First-principles data

We ran rev-vdW-DF2 on BiSb3Se2S4 in Pm, #6 and found that its mean atomic volume is 25.7 Å^3/atom.
We ran SevenNet-l3i5 (machine-learned potential) on Gd4Lu3ScO12 in P-1 and found that its mean atomic volume is 13.6 Å^3/atom.
We ran DFT (PBE) on Hf9Ta3In10 in C2/m, #12 and found that its mean atomic volume is 22.0 Å^3/atom.
We ran Tersoff (force field) on alpha-quartz SiO2 and found that its mean atomic volume is 13.7 Å^3/atom. Measurements on SiO2 (P3221) find a volume of 12.56 Å³/atom (diffraction).
When InGa5P3As3 in Pm, #6 is calculated with DFT (PBEsol), the mean atomic volume is 22.2 Å^3/atom.
When BiRuO3 in R3c is calculated with DFT (PBE), the mean atomic volume is 12.3 Å^3/atom.
We ran DFT (PBEsol) on ZrTiN2 in Pmmn, #59 and found that its mean atomic volume is 10.6 Å^3/atom.
We ran PBEsol+U on Ba2SrPbTi4O12 in Cm, #8 (remark: doubtful) and found that its mean atomic volume is 12.5 Å^3/atom.
We ran r2SCAN meta-GGA on Ag2InGaSe4 in I-4, #82 and found that its mean atomic volume is 26.5 Å^3/atom.
We ran PBEsol+D3(BJ) on luzonite-type AlGa3As4 and found that its mean atomic volume is 22.6 Å^3/atom.
When InBi in P4/nmm, #129 is calculated with DFT (PBE), the mean atomic volume is 31.9 Å^3/atom. When InBi (P4/nmm) is measured, the volume is 29.88 Å³/atom (diffraction).
We ran MACE-MPA-0 (machine-learned potential) on SiCO4 in Cc and found that its mean atomic volume is 11.1 Å^3/atom.
We ran rigid-ion Morse (force field) on Ba2SnO4 in I4/mmm, #139 and found that its mean atomic volume is 16.4 Å^3/atom. Experimentally, Ba2SnO4 (I4/mmm) has a volume of 16.17 Å³/atom (diffraction).
We ran r2SCAN+rVV10 on HfPtSe3Te in Pm, #6 and found that its mean atomic volume is 24.9 Å^3/atom.
We ran DFT (PBEsol) on SnSi2O6 in C222, #21 and found that its mean atomic volume is 16.3 Å^3/atom.
When InGa5As2PSb3 in Cm, #8 is calculated with DFT (PBE), the mean atomic volume is 27.2 Å^3/atom.
When FeCoSi4 in R-3m, #166 is calculated with DFT (PBE), the mean atomic volume is 12.9 Å^3/atom.
When Sn3SiO8 in P2/m is calculated with rigid-ion Morse (force field), the mean atomic volume is 11.0 Å^3/atom.
When BiSbTe3 in P2/m, #10 is calculated with PET-MAD-S 1.6+D3(BJ) (machine-learned potential), the mean atomic volume is 34.0 Å^3/atom.
When Na2MgCl4 in Pbam is calculated with SevenNet-l3i5 (machine-learned potential), the mean atomic volume is 23.0 Å^3/atom.
When SnC3Si8 in Cm, #8 is calculated with PET-OMat-S (machine-learned potential), the mean atomic volume is 17.4 Å^3/atom.
We ran PBE+D3(BJ) on CaMgCl4 in C2/m, #12 and found that its mean atomic volume is 24.9 Å^3/atom.
When antifluorite K2S is calculated with r2SCAN meta-GGA, the mean atomic volume is 33.9 Å^3/atom. Experiment gives K2S (Fm-3m) a volume of 33.65 Å³/atom (diffraction).
When Co4Al3Fe in Im-3m, #229 is calculated with DFT (PBE), the mean atomic volume is 11.6 Å^3/atom.
When ScInO3 in R-3, #148 is calculated with r2SCAN meta-GGA, the mean atomic volume is 12.3 Å^3/atom.
We ran DFT (PBEsol) on BaZnOS in Cmcm and found that its mean atomic volume is 19.1 Å^3/atom. As measured, it has a volume of 19.47 Å³/atom (240 K, diffraction).
We ran PET-OMAD-S (machine-learned potential) on α-SnS in Pnma, #62 and found that its mean atomic volume is 23.2 Å^3/atom. When it is measured, the volume is 24.54 Å³/atom (diffraction).
We ran PET-OMat-S (machine-learned potential) on Tl2VCS in P-6m2 and found that its mean atomic volume is 20.4 Å^3/atom.
When SnSi5Ge5C in Pm, #6 is calculated with PET-MAD-S 1.6 (machine-learned potential), the mean atomic volume is 20.3 Å^3/atom.
We ran PET-OMat-S (machine-learned potential) on Hf4Sn3 in P6/mmm, #191 and found that its mean atomic volume is 22.3 Å^3/atom.
We ran MACE-MPA-0 (machine-learned potential) on Ba2LaSbO6 in C2/m, #12 and found that its mean atomic volume is 16.6 Å^3/atom.
We ran DFT-LDA on Ga4AlAsP2Sb2 in Cm, #8 and found that its mean atomic volume is 23.4 Å^3/atom.